vdW-DF2 predicts that LaIn2Al (P4/mmm) (remark: doubtful) has an average electron speed at the Fermi level of 5.926 10⁵ m/s. PBEsol predicts that CdHgSTe (Pmm2) (+1.6% biaxial strain in the (001) plane) has a frequency of the lowest Γ-point optical mode (negative values denote imaginary frequencies) of 14.97 cm^-1. r2SCAN gives GeC (R-3m) (-0.5% biaxial strain in the (0001) plane) a strain component in the direction normal to (0001) of 0.080 %. PBEsol gives InAlS2 (I4/mcm) a formation energy from the elements of -0.85 eV per atom. PET-OMAD-S (machine-learned potential) predicts that InGaTe (P3m1) (-1% uniaxial strain along [0001]) has an energy relative to the unstrained structure of 0.080 meV/atom and a uniaxial stress (+ tensile, − compressive) of -0.134 GPa. WC predicts that Cu2Al2S2TeSe (P1) has a directionally averaged hole effective mass (harmonic mean) of 0.380 m₀. PBEsol predicts that Cd3Zn3S5Se (P3m1) has a compression modulus of 66 GPa. PET-OMat-S (machine-learned potential) gives CaHfPt2 (P4/mmm) a compression modulus of 100 GPa. r2SCAN predicts that MgAl2Se4 (Cccm) has a frequency of the lowest Γ-point optical mode (negative values denote imaginary frequencies) of -99.48 cm^-1. PET-OMAD-S (machine-learned potential) predicts that α-MgH2 (remark: without LO-TO splitting) has a top zone-centre optical mode of 1490 cm^-1. rev-vdW-DF2 predicts that Hf2ZrIn3 (Cmmm) has a N(E) within ~0.2 eV of EF of 0.631 states/eV per atom. MACE-MPA-0 (machine-learned potential) predicts that TiIn (P4/mmm) (on the lattice of MnIn) (remark: without LO-TO splitting) has a top zone-centre optical mode of 273 cm^-1. PET-OMat-S (machine-learned potential) gives C49 HfSi2 (Cmcm) (+0.5% biaxial strain in the (010) plane) a volume of 16.5 Å³ per atom. When unstrained HfSi2 (Cmcm) is measured, the volume is 16.23 Å³/atom (diffraction). r2SCAN predicts that BaGa4 (I4/mmm) has a c-axis resistivity scaling figure of merit (ρ0λ) of 31.47 10⁻¹⁶ Ω m². r2SCAN gives Nb2Ir3Pt3 (Fmmm) a crystallographic density Dx of 18.38 g/cc, a ⟨dNN⟩ of 2.765 Å, an a-axis length of 7.763 Å, a unit-cell edge length b of 7.879 Å, a unit cell dimension c of 7.961 Å and a mean nearest-neighbour (NN) distance of iridium for a coordination number of 12 of 2.782 Å. HSE06 predicts that MgCd2Zn2S5 (R3m) has a calculated VBM–CBM gap of 2.72 eV.